DFT results

| Formula | Space group | Case | Functional | Volume [Å³/atom] | lab value |
|---|---|---|---|---|---|
| Zn2GeO4 | #74 | - | HISS | 10.3 | Zn2GeO4 (R-3): volume = 13.41 Å³/atom (diffraction) |
| ReAlGe | #129 | - | r²SCAN | 14.3 | - |
| B5PAsSb3 | #160 | -0.75% biaxial strain parallel to (10-10) | CHGNet 0.3.0 (machine-learned potential) | 15.9 | - |
| BeS | #164 | - | HSE06+D3 | 15.8 | - |